* CdSn2S3 (cadmium tin sulfide) (Cmcm): HSE06 hybrid DFT (remark: doubtful: it includes the strain energy of another functional's geometry) energy relative to the I4/mmm ordering 7.283 meV atom⁻¹
* TiMoReSe6 (titanium molybdenum rhenium selenide) (Cm), -3.6% biaxial strain in the (010) plane: rev-vdW-DF2 volume 19.4 Å³/atom
* intermetallic Fe3Co2Ni5 (P3m1): DFT (PBEsol) unit cell dimension a 2.459 Å, lattice parameter c 20.17 Å, density ρ 9.101 g/cm3, mean distance to the closest neighbouring atom 2.451 Å
* intermetallic CdHfPd2 (Fm-3m): DFT-LDA elastic stiffness c44 78.38 GPa, ν_VRH 0.394, polycrystalline longitudinal sound velocity 4.247 km/s, polycrystalline shear wave velocity 1.773 km/s, θD^el 234.8 K
* CuBiTe (copper bismuth telluride) (C2/c): DFT-LDA volume 24.1 Å³/atom
* TaSi5Ge6 (C222): DFT (PBEsol) calculated Eg 0.00 eV
* C3H6Te (P2_1/c): r2SCAN+D3(BJ) mean distance between the Te site and its first-shell neighbors 1.988 Å
* Pb7S5Se2 (R-3m), at 6 GPa: HSE06 hybrid DFT calculated direct band gap 0.433 eV
* Zr3NbMg2C2 (zirconium niobium magnesium carbide) (P-6m2): HSE03 (remark: doubtful: it includes the strain energy of another functional's geometry) configurational energy relative to the ordered P3m1 structure containing 17% unlike pairs -6.956 meV atom⁻¹
* Ga2SbP (Pmc2_1): PET-OMAD-S+D3(BJ) (machine-learned potential) θD^el 302.7 K
* Ge4Zn2O4Br3Cl (P1), at 8 GPa: r2SCAN+rVV10 volume 15.8 Å³/atom
* CF2OS (P2_1/c), -2.25% biaxial strain in the (010) plane, other dimensions held: r2SCANh calculated Eg 4.63 eV
* Ge6PbSe8 (R-3): r2SCAN+rVV10 D(E) averaged from about 0.4 eV below to about 0.4 eV above EF 0.359 states/eV per atom
* hcp Ta (P63/mmc): DFT-LDA volume 17.6 Å³/atom [expt.: Ta (P-421m): volume 18.34 Å³/atom (diffraction)]
* CeCuHf2N4 (cerium copper hafnium nitride) (Cmcm): DFT (PBEsol) net magnetic moment μ 0.05 μB per atom
* CoNiAs (cobalt nickel arsenide) (P-62m): DFT (PBEsol) ΔHf -0.23 eV per atom